Calculated properties

r²SCAN+rVV10 run on monoclinic Al2 Ge1 In2 Te4 (C2, no. 5) finished: net magnetization = 0.00 μB per atom
r²SCAN run on tetragonal niobium nickel germanide (Nb4NiGe) (I422, no. 97) finished: net magnetization = 0.00 μB per atom
r²SCAN+rVV10 run on KLiC2 (Pnma) finished: net magnetization = 0.00 μB per atom
r²SCAN+rVV10 run on rhombohedral yttrium bismuth palladium telluride (Y4BiPdTe3) (R3m, no. 160) finished: net magnetization = 0.00 μB per atom
revTPSS run on orthorhombic Y-Co-Ga compound YCo4Ga (Cmmm, no. 65) finished: net magnetization = 0.00 μB per atom [experiment: YCo4Ga (alloy, P6/mmm): saturation moment per atom = 0.7167 μB (4 K, magnetisation to 9 T)]
rev-vdW-DF2 run on monoclinic Ge2 S3 Se1 Sn2 (Pm, no. 6) finished: net magnetization = 0.00 μB per atom
GGA-PBEsol run on Cs6CdTl6Ge6 (R-3) finished: net magnetization = 0.00 μB per atom
r²SCAN run on tetragonal O6 Si1 Ta2 (P42/mnm, no. 136) finished: net magnetization = 0.00 μB per atom
HSE run on hexagonal magnesium tin oxide (Mg2Sn3O8) (P63mc, no. 186) finished: net magnetization = 0.00 μB per atom
r²SCAN run on trigonal ordered In0.5Ga2.5N2 (P3m1, no. 156) finished: net magnetization = 0.00 μB per atom
r²SCAN+rVV10 run on orthorhombic As1 S1 Tm1 (Pnma, no. 62) (remark: 4f moments left out) finished: net magnetization = 0.00 μB per atom
r²SCAN run on Ti2Pt15Sn3 (R-3m) finished: net magnetization = 0.00 μB per atom